Calculated properties

[LDA] CoSbSe (space group P2/m, No. 10): calculated density = 8.08 g/cm³, energy above the lowest-energy combination of other phases = 99 meV atom⁻¹, N(E_F) = 0.56 per eV per atom [measured: CoSbSe (marcasite type, Pnnm): density 7.68 g/cm³ (298 K, X-ray density)]
[r2SCAN+rVV10] Ti2SiC (space group P63/mmc): elongation of the Wulff shape = 1.31, flatness of the Wulff polyhedron = 1, Wulff area ratio A_{hkl}/A_total for the dominant form = 45 %, mean surface energy of the equilibrium morphology = 2.47 J m-2, E_form (5 nm NP) = -0.635 eV/atom, sphericity (Wulff construction) = 0.94
[r2SCAN] HfTa4As4 (1 1 0) surface (space group I4/m, No. 87): surface energy = 1.07 J m-2
[r2SCAN] hexagonal ReB2 (space group P63/mmc): E_form = -0.46 eV/atom
[HSEsol, of the electrons alone, at long wavelengths] LiSr4B3N6 (space group Im-3m, No. 229): refractive index = 1.952, double refraction = 0.000
[r2SCAN] PrPt3Cu2 (space group P6/mmm, No. 191): shear modulus = 73 GPa, elastic modulus (E) = 192 GPa
[r2SCAN+rVV10] Ba4Bi3 (space group I-43d): calculated E_g = 0.00 eV
[r2SCAN] ScAgSn (11-20) surface (space group P-62m, No. 189): surface energy = 1.16 J m-2
[r2SCAN] Mo2BC (space group Cmcm, No. 63): E_form = -0.28 eV/atom
[r2SCAN+rVV10] La4SnTe3 (space group I4/mmm, No. 139): shear modulus = 31 GPa, elastic modulus (E) = 78 GPa
[r2SCAN] half-Heusler LiGaSn: bulk modulus B_0 = 48 GPa
[r2SCAN] AuTi5N4 (space group P63/mmc), (10-13) surface: surface energy = 2.09 J m-2
[r2SCAN] ScNi4Sn (space group F-43m, No. 216): calculated density = 8.29 g/cm³, energy above the lowest-energy combination of other phases = -20 meV atom⁻¹, energy of cohesion = 4.67 eV/atom, N(E_F) = 0.72 per eV per atom
[r2SCAN+rVV10] AgAuSnTe3 (space group P2_1/m, No. 11): bulk modulus B_0 = 41 GPa
[r2SCAN+rVV10] V3SiN (space group Cmcm, No. 63): E_form = -0.94 eV/atom
[r2SCAN] Ni3Pt2 (space group P-1), (01-1) surface (remark: on (01−1), C next to Ni, H to Ni and Pt): energy barrier for CH4 dissociation from the molecularly adsorbed state (r²SCAN) = 0.90 eV, ΔE‡_diss from CH4(g) (r²SCAN) = 0.818 eV, dissociative chemisorption energy of CH4 with fragments on neighbouring sites at the r²SCAN level = 0.09 eV, r2SCAN transition-state energy for CH4 dissociation = 0.82 eV
[r2SCAN+U] LuVO3 perovskite: bulk modulus B_0 = 204 GPa
[r2SCAN] La5V3O7S6 (space group Pmmn, No. 59): shear modulus = 60 GPa, elastic modulus (E) = 153 GPa
[r2SCAN] Nd5Ni2Sb (space group I4/mcm), (102) surface, no spin: work function Φ = 3.00 eV
[r2SCAN+D4] 2H-NbS2 (0001) surface: surface energy = 0.16 J m-2
[r2SCAN] TiCd (space group P4/nmm): calculated density = 7.08 g/cm³, energy above the lowest-energy combination of other phases = -8 meV atom⁻¹, energy of cohesion = 2.95 eV/atom, N(E_F) = 0.58 per eV per atom
[r2SCAN] Na2AuBi (space group Cmcm, No. 63): calculated E_g = 0.58 eV
[RPA on RPBE's orbitals, for r2SCAN's lowest face] AlB2-type ThNi2: surface formation energy calculated within the random-phase approximation (RPA) = 1.51 J m-2
[PBEsol] Ta2Nb3C4 (space group C2/m): calculated E_g = 0.00 eV
[r2SCAN] Ni7Pt3 (0 1 3) surface (space group Pmm2, No. 25): surface energy = 2.00 J m-2
[r2SCAN] Heusler Ni2NbGa (space group Fm-3m): E_form = -0.36 eV/atom
[r2SCAN+U] Nd3Fe3Sc2O12 (space group Ia-3d, No. 230): calculated density = 5.59 g/cm³, energy above the lowest-energy combination of other phases = 7 meV atom⁻¹
[r2SCAN] TbMgGa3 (1 3 1) surface (space group Cmcm, No. 63): work function Φ = 4.04 eV
[an estimate of Ce³⁺'s light (PBEsol ΔSCF and a learned potential's force constants, scaled to measurement)] Sr3La4O9 (space group Cc, No. 9): est. Ce(III) 5d-to-4f transition energy in emission = 2.28 eV
[HSE06+D3] Cs3Hg2MnCl9 (space group P-3m1, No. 164): highest magnetic moment on any atom = 4.45 μ_B, saturation magnetic polarisation J_s = 0.00 T
[r2SCAN] Li2TeS3 (space group P21/c): high-frequency dielectric constant ε_∞ (r2SCAN) = 7.47
[r2SCAN] Ba2In (space group Pnma, No. 62): bulk modulus B_0 = 14 GPa